## Mg3BN3 [P4/mmm], +1% uniaxial strain along [001]
vdW-DF3-opt1 results
V/N: 10.7 Å^3/atom
measured: unstrained Mg3BN3 (P63/mmc): volume = 12.46 Å³/atom (diffraction)

## WO2F2 [Cmcm]
LDA results
V/N: 12.0 Å^3/atom